Calculated properties

Compound, Symmetry, expt., Functional, Remark, Top optical phonon [cm⁻¹]
Cu2ZrTeSeS, C2/m, -, r²SCAN, without LO-TO splitting, 318
SrSc2O4, Fd-3m, -, r²SCAN, without LO-TO splitting, 639
Ca2ZrTiSi2O10, P-1, -, r²SCAN, without LO-TO splitting, 986
CuSeO4, C2/c, -, r²SCAN, without LO-TO splitting, 887
Au2O3 (gold(III) oxide), Fdd2, -, r²SCAN, without LO-TO splitting, 618
CaSn(CO3)2, R-3, -, r²SCAN, has imaginary modes; without LO-TO splitting, 1423
SrMnOSe, P2_1/m, -, r²SCAN, without LO-TO splitting, 606
GdMn3V4O12, R-3, -, r²SCAN+U, has imaginary modes; without LO-TO splitting, 593
MnInTaO6, P4_2nm, -, r²SCAN+U, without LO-TO splitting, 823
FePO4 (iron phosphate), Cmcm, -, PBEsol+U, without LO-TO splitting, 1100
CdIn2SnAs4, I-42m, -, r²SCAN+rVV10, without LO-TO splitting, 229
CaMnGe2O6, C2/c, -, r²SCAN+U, without LO-TO splitting, 836
Au3SbS3, R3c, -, r²SCAN, without LO-TO splitting, 358
Al(OH)2I·2H2O, C2/c, -, r²SCAN+rVV10, without LO-TO splitting, 3734
MgHgSn2As4, I-4, -, r²SCAN+rVV10, without LO-TO splitting, 293
BaPdO3, P6_3/mmc, -, r²SCAN, has imaginary modes; without LO-TO splitting, 598
vacancy-ordered double perovskite cesium tellurium chloride, -, "highest zone-centre phonon 286 cm⁻¹ (powder, Raman)", r²SCAN+rVV10, without LO-TO splitting, 285
Ca2InRuO6, P21/c, -, r²SCAN, without LO-TO splitting, 731
SrBi2B4O10, P-1, -, r²SCAN, without LO-TO splitting, 1458
VOBr (vanadium(III) oxybromide), Pmmn, -, r²SCAN+U+rVV10, without LO-TO splitting, 596
Sn4O(PO4)2, P21/c, -, r²SCAN, without LO-TO splitting, 1128
LiBaPO4, P31c, -, r²SCAN, without LO-TO splitting, 1086
fresnoite-type Ba2VSi2O8, -, -, r²SCAN+U, without LO-TO splitting, 1032
Cs2UBr6, Fm-3m, highest zone-centre phonon 197 cm⁻¹ (A1g mode), r²SCAN+U, without LO-TO splitting, 189
KAgF3 (potassium trifluoroargentate(II)), Pnma, "highest zone-centre phonon 464 cm⁻¹ (powder, 123 K, Raman)", PBEsol+U, without LO-TO splitting, 429
Sr7W4O19, C2/m, -, r²SCAN, has imaginary modes; without LO-TO splitting, 887
cubic Laves phase TaCo2, -, -, r²SCAN, without LO-TO splitting, 380
Th(SeO3)2 (thorium selenite), P2_1/c, -, r²SCAN, without LO-TO splitting, 858
Sr3Hf2VO9, C2/m, -, r²SCAN+U, has imaginary modes; without LO-TO splitting, 860
Rb4ThO4, C2/m, -, r²SCAN, without LO-TO splitting, 498
MnP2O7, P-1, -, r²SCAN+U, without LO-TO splitting, 1218
K2CuF4 (potassium tetrafluorocuprate(II)), Cmce, -, r²SCAN, without LO-TO splitting, 482